Simulation summary

crystal & space group & case & functional & remark & result & experiment \\
\hline
monoclinic RbOH & P2$_{1}$/m, monoclinic & (010) plane strained biaxially by +1.5%, remaining dimensions unchanged & DFT-PBEsol & doubtful & directional harmonic mean hole mass ⟨1/m$_{h}$*⟩⁻¹ 1.922 mₑ & - \\
orthorhombic TaWMo$_{2}$Se$_{8}$ & Pmm2, orthorhombic & under biaxial strain of +3% in the (010) plane & DFT (LDA) & doubtful & DOS near E$_{F}$ (about ±0.4 eV) 0.260 states/eV per atom & - \\
orthorhombic PtNi$_{5}$ & Cmmm, orthorhombic & -2% [001] uniaxial strain & MACE-MPA-0 (machine-learned potential) & - & V/N 11.7 Å^3/atom & - \\
monoclinic K$_{2}$BaSnO$_{4}$ & C2/m, monoclinic & - & DFT-PBEsol & - & d$_{min}$(Sn–first shell) 2.057 angstrom; longest Sn–X distance (X = first-shell neighbor) 2.229 angstrom & - \\
tetragonal ordered Sc$_{0.5}$In$_{0.5}$N & P4/mmm, tetragonal & +1.5% [001] uniaxial strain & MS2 & - & V/N 12.2 Å^3/atom & - \\
monoclinic NaMgBO$_{3}$ & C2/c, monoclinic & under uniaxial strain of +1% in the [100] direction, other dimensions fixed & DFT-PBE & - & softest optical mode frequency at q = 0 (negative if unstable) 54.55 1/cm; mean clamped-ion dielectric constant 2.705; direction-averaged n(0) 1.645 & - \\
HfSnSeS$_{3}$ & - & 2D form, +1.6% in-plane uniaxial strain perpendicular to the shortest lattice vector, other dimensions fixed & hybrid DFT (HSE06) & - & computed band gap 0.93 eV & - \\
trigonal ordered Na$_{0.5}$Li$_{0.5}$S & P3m1, trigonal & P3m1-type order, 75% pairs of dissimilar atoms & MACE-MPA-0 (machine-learned potential) & - & c$_{44}$ 6.93 GPa; maximum zone-centre vibrational frequency of the computational cell 458.7 1/cm; energy relative to the P3m1 ordering with 50% unlike pairs -19.08 meV per atom; Poisson's ratio (Hill) 0.320; longitudinal sound speed in the polycrystalline material 4.530 km/s; transverse wave speed c$_{T}$ in a polycrystalline solid 2.332 km/s & - \\
rhombohedral ordered In$_{0.5}$GaAl$_{0.5}$Se$_{3}$ & R3, rhombohedral & -2% [0001] uniaxial strain & DFT-PBEsol & - & V/N 21.8 Å^3/atom & - \\
B-Nb2O5 & C2/c & - & PBEsol+U & - & computed lowest direct band-gap energy E$_{dir}$ 2.591 eV & Nb2O5 (orthorhombic, Pbam): band gap 3.5 eV \\
cubic MnZn & Pm-3m, cubic & - & DFT (r2SCAN) & - & DOS near E$_{F}$ (about ±0.2 eV) 0.474 states/eV per atom; average v$_{F}$ 6.367 10⁵ m/s; spin polarization around the Fermi energy -39.49 %; largest on-site spin moment 3.770 μB & Mn0.50Zn0.50 (alloy, β1, CsCl type, Pm-3m): ordered moment 3.4 μB (for Mn, canted, total Mn moment, neutron diffraction) \\
cubic CoRuAl & F-43m, cubic & - & DFT-PBEsol & - & ΔE$_{f}$ 0.25 eV per atom & - \\
K3NiF5 & P4/mbm & - & PBE+U & - & ΔE$_{f}$ -2.61 eV per atom & - \\
Cu2MnGaSe4 & I-4 & - & PW91 & - & DOS near E$_{F}$ (about ±0.2 eV) 0.343 states/eV per atom; spin polarization around the Fermi energy 99.51 %; largest on-site spin moment 3.836 μB & - \\
rhombohedral W$_{2}$RhCoAl$_{4}$ & R-3m, rhombohedral & at a pressure of 12 GPa & LAK & - & net magnetization 0.62 μ_B/atom & - \\
trigonal ordered Si$_{0.5}$Ge$_{0.5}$ & P-3m1, trigonal & under biaxial strain of +3% in the (0001) plane & Tersoff (force field) & - & softest optical mode frequency at q = 0 (negative if unstable) 57.63 1/cm & - \\
orthorhombic EuCo$_{2}$Cd$_{3}$ & Cmcm, orthorhombic & - & PBE+U & - & largest on-site spin moment 6.790 μB & - \\
monoclinic TaVO$_{5}$ & C2/m, monoclinic & - & DFT-PBE & - & mass per unit volume 5.614 g/cm³; mean NN distance 1.819 angstrom; unit-cell edge length a 7.615 angstrom; unit-cell edge length b 7.437 angstrom; c lattice constant 6.699 angstrom; β (conventional cell) 103.4 ° & - \\
rhombohedral CdNiO$_{2}$ & R-3m, rhombohedral & - & DFT-PBE & - & V/N 11.3 Å^3/atom & - \\
tetragonal ordered Hf$_{0.5}$Zr$_{0.5}$O$_{2}$ & P-4m2, tetragonal & under biaxial strain of +1.2% in the (001) plane & SCAN & - & computed lowest direct band-gap energy E$_{dir}$ 4.638 eV & - \\
cubic perovskite CaTiO$_{3}$ & - & - & WC & doubtful: it includes the strain energy of another functional's geometry & ΔE$_{f}$ -3.20 eV per atom & CaTiO3 (perovskite, Pnma): formation enthalpy -397 kcal/mol (298 K) \\
orthorhombic ordered Sr$_{0.5}$Ca$_{0.5}$ZrO$_{3}$ & Imm2, orthorhombic & at a pressure of 5 GPa & DFT (LDA) & without LO-TO splitting & highest Γ-point phonon frequency 826 1/cm & - \\
monoclinic ordered Sc$_{0.625}$In$_{0.25}$Ga$_{0.125}$N & Cm, monoclinic & -0.75% [100] uniaxial strain & DFT-PBEsol & - & unit-cell edge length a 20.70 angstrom; unit-cell edge length b 3.186 angstrom; c lattice constant 5.508 angstrom; mass per unit volume 5.844 g/cm³; mean NN distance 2.211 angstrom; d$_{min}$(N–first shell) 2.167 angstrom & - \\
SnGeSi10 & Cm & +1.2% biaxial strain in the (001) plane & DFT-PBEsol & doubtful: the gap is so narrow that the bands may be inverted & effective mass of electrons 0.28 mₑ & - \\
InGa5P6 & P3m1 & +3.6% shear strain between [1-100] and [11-20] & DFT (r2SCAN) & - & effective mass of electrons 0.19 mₑ & - \\
ZnCu2SnO5 & P3m1 & - & DFT (LDA) & - & net magnetization 0.02 μ_B/atom & - \\
tetragonal RbFeF$_{4}$ & P4/mmm, tetragonal & (001) plane strained biaxially by +3%, remaining dimensions unchanged & DFT (r2SCAN) & - & mean NN distance 2.123 angstrom; d$_{min}$(Rb–first shell) 3.126 angstrom; longest Rb–X distance (X = first-shell neighbor) 3.126 angstrom & - \\
Mg2CdZn3O6 & Cm & - & MACE-MPA-0+D3(BJ) (machine-learned potential) & - & softest optical mode frequency at q = 0 (negative if unstable) 62.12 1/cm & - \\
orthorhombic Fe$_{4}$Ni & Fmmm, orthorhombic & under biaxial strain of -1% in the (001) plane & DFT-PBEsol & - & DOS near E$_{F}$ (about ±0.2 eV) 1.074 states/eV per atom; spin polarization around the Fermi energy 10.32 %; largest on-site spin moment 2.291 μB; energy relative to the unstrained structure 2.665 meV per atom; mean in-plane stress σ$_{∥}$ (positive = tensile) -3.897 GPa & - \\
WSeTe & - & 2D form, +6% uniaxial strain along the shortest lattice vector, other dimensions fixed & vdW-DF2 & - & energy relative to the unstrained structure 26.94 meV per atom; 2D uniaxial stress σ (positive in tension) 3.724 N/m & - \\
monoclinic MnBi$_{2}$Se$_{4}$ & C2/m, monoclinic & under biaxial strain of -1.5% in the (001) plane & DFT (r2SCAN) & - & largest on-site spin moment 4.343 μB & unstrained MnBi2Se4 (C2/m): ordered moment 3.45 μB (single crystal, for Mn, 4.2 K, single-crystal neutron diffraction) \\
orthorhombic SnO & Pmn2$_{1}$, orthorhombic & - & DFT (LDA) & - & softest optical mode frequency at q = 0 (negative if unstable) 99.59 1/cm & - \\